First-principles data

Compound  Space group  System  Theory  Result  measured
orthorhombic dicobalt nitride (Co2N)  Pnnm  -  PET-OMat-S (machine-learned potential)  mean atomic volume 9.1 Å³ per atom  volume = 9.52 Å³/atom (diffraction)
KLiZnO2  P3m1  -  r2SCAN  cell length a 3.349 Å; c 6.465 Å; ρ 3.791 g/cm3; average nearest-neighbor distance ⟨dNN⟩ 2.117 Å  -
tetragonal Ni3Ga2Al  P4/mmm  -  MACE-MPA-0 (machine-learned potential)  E_form -0.47 eV atom⁻¹  -
RbKLi2Se2  P4mm  +1.5% biaxial strain in the (110) plane  r2SCAN+D3(BJ)  εs 8.0  -
Zr6WPt  I4/mmm  -  r2SCAN+SOC  mean atomic volume 20.7 Å³ per atom  -
tetragonal ZnHfN2  I-42d  (001) plane strained biaxially by +0.8%  r2SCAN  theoretical band gap 2.57 eV  -
tetragonal ZrTiCu  I4mm  -  r2SCAN  E_form -0.12 eV atom⁻¹  -
zinc-blende cadmium telluride  -  [001]–[110] shear strain: +3.38%  r2SCANh  theoretical smallest direct gap 1.547 eV  unstrained CdTe (β, F-43m): band gap = 1.44 eV (300 K)